crystal, space group, theory, bulk modulus B [GPa], experimental value
Fe3CoGa, "R-3m, No. 166", r2SCAN, 168, -
V2RuC, "P6_3/mmc, No. 194", r2SCAN, 273, -
Li6MgIn2, "Pnnm, No. 58", r2SCAN, 27, -
TiVSnC, P63mc, PBEsol, 151, -
wurtzite LaN, P63mc, r2SCAN, 89, "LaN (rocksalt (B1), Fm-3m): bulk modulus 135 GPa (powder, 300 K, high-pressure XRD)"
Ba2IrSiO6, Fm-3m, r2SCAN, 196, -
Mn5Co, "Cmmm, No. 65", r2SCAN, 94, -
Ba2ThS6, P42/nmc, r2SCAN+rVV10, 52, -
Y2MgGa2, P4/mbm, r2SCAN, 67, -
Gd2MoO6, "C2/c, No. 15", r2SCAN+U+rVV10, 126, -
PrSmTe3, "Pnma, No. 62", r2SCAN, 54, -
K3BAs2, "C2/c, No. 15", r2SCAN, 19, -
SnSe2, Fd-3m, r2SCAN, 37, -
Sr4GaSn3, Amm2, r2SCAN, 36, -
TiCrIr2B2, "P-62m, No. 189", r2SCAN, 268, -
YNiIn, "P-62m, No. 189", r2SCAN+rVV10, 96, -